DFT results

Crystal & Space group & Case & Functional & Remark & Result & experiment \\
\hline
CrCl3 (chromic chloride) & Pm-3m & - & r²SCAN & not the ground state & net magnetic moment μ 0.75 μ_B/atom & CrCl3 (rhombohedral low-temperature phase, R-3): saturation moment per atom 0.75 μB (in a saturating field, 2 K, magnetization) \\
GdAuOSe & P4/nmm & - & SevenNet-0 (machine-learned potential) & - & heat of formation -1.80 eV atom⁻¹ & - \\
Sr2PtH4 & I4/mmm & - & vdW-DF-cx & - & heat of formation -0.73 eV atom⁻¹ & - \\
NaC2N3 & Pnma & - & r²SCAN & doubtful & heat of formation -0.14 eV atom⁻¹ & - \\
UPt2P2 & P4/nmm & - & PBEsol & - & calculated energy gap 0.00 eV & - \\
Cu3Bi & Pmmn & - & HSE06 & - & mean density of states in a window of roughly ±0.2 eV centred on EF 0.295 states/eV per atom & - \\
ordered Hf3Al0.5Ga0.5N & Amm2 & under uniaxial strain of -0.8% in the [001] direction & r²SCAN & - & maximum first-shell bond length around hafnium 2.266 angstrom; mean strain normal to the load axis 0.215 % & - \\
LaCdGa & P63/mmc & - & PBEsol & - & C33 59.11 GPa; C44 43.14 GPa; Poisson's ratio νH in the Hill approximation 0.253; longitudinal sound speed in the polycrystalline material 3.888 km s⁻¹; transverse wave speed cT in a polycrystalline solid 2.236 km s⁻¹; Debye temperature from elastic wave velocities 254.5 K & - \\
Li7Ag2 & P-31m & - & r²SCAN & - & atomic volume 17.6 Å³ per atom & - \\
MgHf3N4 & I4/mmm & under uniaxial strain of +1.5% in the [001] direction & PET-MAD-S 1.6 (machine-learned potential) & - & E_strain 3.589 meV/atom; uniaxial normal stress (compression negative) 6.509 GPa & - \\
Sb7GaP2As6 & Pmm2 & - & PET-MAD-S 1.6 (machine-learned potential) & doubtful: it relaxed to a cell whose proportions differ from the given one's by over 8% & atomic volume 30.5 Å³ per atom & - \\
Zr3NiLiCuAl3 & P-62c & under 3 GPa & r²SCAN & - & atomic volume 16.2 Å³ per atom & - \\
YbSrTi2O6 & I-42m & under 4 GPa & MACE-MPA-0 (machine-learned potential) & - & atomic volume 11.4 Å³ per atom & - \\
Hf4AlC2Se & P-6m2 & - & HSE06 & - & mean density of states in a window of roughly ±0.2 eV centred on EF 0.144 states/eV per atom & - \\
pyrochlore bismuth iridate & - & +1.5% biaxial strain parallel to (111) & LDA & - & calculated energy gap 0.00 eV & unstrained Bi2Ir2O7 (Fd-3m): band gap 0 eV (a metal, no gap) \\
AgF2 (argentic fluoride) & Immm & - & rev-vdW-DF2 & - & atomic volume 14.4 Å³ per atom & AgF2 (Pbca): volume 13.80 Å³/atom (diffraction) \\